## Ga2Al2BAs5 (space group R3m), (11-20) surface, 7.8 Å film
DFT-HSE06 results
computed lowest direct bandgap: 1.769 eV

## BaIrIn2 intermetallic (space group Cmcm, orthorhombic)
DFT-r2SCAN results
atomic volume: 26 Å³/atom
experimental value: volume 25.71 Å³/atom (diffraction)

## HfZrI2Br2Cl2 (space group C2, monoclinic)
r2SCAN+D3(BJ) results
remark: doubtful
average DOS within approximately ±0.4 eV of the Fermi level: 0.463 states/eV per atom

## W3VS5Se3 (space group Pm), neutral W-on-Se antisite (site 3 of 3), 24-atom cell
rev-vdW-DF2 results
average DOS within approximately ±0.4 eV of the Fermi level: 0.095 states/eV per atom